{"compound": "Au2Ni3Sn2", "space_group": "R-3m", "method": "MACE-MPA-0 (machine-learned potential)", "polycrystalline shear modulus in the Voigt-Reuss-Hill approximation [GPa]": 30.03, "polycrystalline Young's modulus (Hill) [GPa]": 83.45, "elastic modulus C11 [GPa]": 188.8, "elastic modulus C12 [GPa]": 129.1, "elastic modulus C13 [GPa]": 79.72, "elastic modulus C33 [GPa]": 186.0}
{"compound": "Au5Mn", "space_group": "P-62m, #189", "system": "+6.75% shear, axes [0001] and [1-100]", "method": "PET-OMat-S (machine-learned potential)", "strain energy per atom [meV atom⁻¹]": 5.812, "shear stress [GPa]": 1.552}
{"compound": "SZr2", "space_group": "P-3m1, #164", "method": "DFT (PBEsol)", "phonon-limited basal-plane resistivity at 300 K [micro-ohm cm]": 45.06, "phonon-limited resistivity along the c axis at 300 K [micro-ohm cm]": 30.50, "λ_ep": 0.302, "300 K electron mean free path [nm]": 7.053}
{"compound": "Sr2PtAgN", "space_group": "P4/mmm", "method": "DFT (PBEsol)", "Poisson's ratio (Voigt–Reuss–Hill average)": 0.281, "polycrystalline longitudinal sound velocity [km s⁻¹]": 3.998, "transverse acoustic velocity v_T in polycrystalline form [km s⁻¹]": 2.205, "θ_D from elastic constants [K]": 261.5}
{"compound": "AsBCa3O3", "space_group": "P6_3/mmc, #194", "method": "PET-OMAD-S+D3(BJ) (machine-learned potential)", "average volume per atom [A^3/atom]": 15.9}
{"compound": "AlAuHf", "space_group": "P-6m2, #187", "method": "WC", "E_form [eV atom⁻¹]": -0.59}
{"compound": "Hf2SnSSe5", "space_group": "P3m1", "method": "DFT-LDA", "remark": "doubtful: the gap is so narrow that the bands may be inverted", "harmonic mean of the directional hole effective masses [m0]": 0.244}
{"compound": "cubic pyrochlore calcium pyrotantalate", "method": "LAK", "average volume per atom [A^3/atom]": 13.2, "experiment": "volume 12.67 Å³/atom (diffraction)"}
{"compound": "Al2BaPt", "space_group": "R3m, #160", "method": "HSEsol", "D(E) averaged from about 0.2 eV below to about 0.2 eV above E_F [states/eV per atom]": 0.637, "average electron speed at the Fermi level [10⁵ m/s]": 3.876}
{"compound": "C5PbSi4", "space_group": "I-4m2, #119", "method": "GFN1-xTB (tight binding)", "bulk modulus [GPa]": 183}
{"compound": "CsCl-type GaRu", "method": "r2SCAN meta-GGA", "bulk modulus [GPa]": 228}
{"compound": "S7SeTi2W2", "space_group": "P3m1, #156", "system": "(0001) biaxial strain, ε = -1.5%", "method": "HSE06+D3(BJ)", "average volume per atom [A^3/atom]": 17.2}
{"compound": "In2Mn3Ti6Tl", "space_group": "Cmmm, #65", "method": "r2SCAN meta-GGA", "E_form [eV atom⁻¹]": -0.15}
{"compound": "KNdTe2", "space_group": "R-3m, #166", "method": "BEEF-vdW", "net magnetic moment μ [μB per atom]": 0.75}
{"compound": "GeIKO6", "space_group": "P312, #149", "system": "[1-100] axis strained uniaxially by +2.4%", "method": "OFR2", "strain energy per atom [meV atom⁻¹]": 3.377, "uniaxial tensile stress (negative in compression) [GPa]": 3.397}
{"compound": "B3N2P", "space_group": "C222, #21", "method": "DFT (PBEsol)", "harmonic mean of the directional hole effective masses [m0]": 0.380, "polycrystalline shear modulus in the Voigt-Reuss-Hill approximation [GPa]": 247.2, "polycrystalline Young's modulus (Hill) [GPa]": 567.4, "Poisson's ratio (Voigt–Reuss–Hill average)": 0.148, "Vickers hardness (empirical model) [GPa]": 37.33}